First-principles data

RPBE against the same mixture relaxed again gives Re$_4$OsC [Pmm2] (compare: mixture) a RPBE reaction energy for formation from the competing phases of 21 meV/atom. r2SCAN+rVV10 gives BaB2O4 [R-3c] a V/N of 13.8 A^3/atom. As measured, BaB2O4 (R-3c) has a volume of 14.01 Å³/atom (298 K, diffraction). r2SCAN meta-GGA predicts that ZrB$_3$ [P6/mmm] has a V/N of 10.0 A^3/atom. r2SCAN meta-GGA predicts that GaSi$_5$ [Cmc2$_1$] has a V/N of 20.2 A^3/atom. r2SCAN+rVV10 predicts that BaPdSc$_2$O$_6$ [Cmcm] has a ΔH$_f$ of -2.74 eV/atom. r2SCAN+rVV10 gives SbTe3 [R-3m] a ΔH$_f$ of -0.05 eV/atom. r2SCAN+rVV10 gives InTaF8 [P-3c1] a magnetic moment of 0.00 μ_B/atom. r2SCAN meta-GGA predicts that LaNbSn2 [Amm2] has a theoretical density of 7.23 g/cm³, a signed distance to the hull of all other phases (positive above) of 66 meV/atom, a crystal binding energy relative to isolated atoms of 4.77 eV/atom and a density of states at the Fermi level of 0.59 per eV per atom. a learned potential, harmonic, on a structure that the potential relaxed and DFT didn't gives Y$_4$AgGa$_3$ [Imma] a MLIP-predicted lowest ω$_{opt}$(Γ) (< 0 if imaginary) of 3 cm⁻¹, a MLIP highest zone-center phonon frequency without the non-analytical correction of 207 cm⁻¹, a lowest phonon frequency at cell-doubling wavevectors from a machine-learning potential (negative if imaginary) of -1 cm⁻¹ and a phonon ω$_{max}$ (MLIP) of 207 cm⁻¹. r2SCAN+rVV10 gives Y2GaP3 [I4/mmm] a V/N of 21.4 A^3/atom. r2SCANh predicts that BaSrLuBiO$_6$ [Pc] has a ΔH$_f$ of -2.65 eV/atom. r2SCAN+U predicts that Ag$_4$Fe$_2$Mo$_3$O$_{14}$ [R3m] has a B$_0$ of 84 GPa.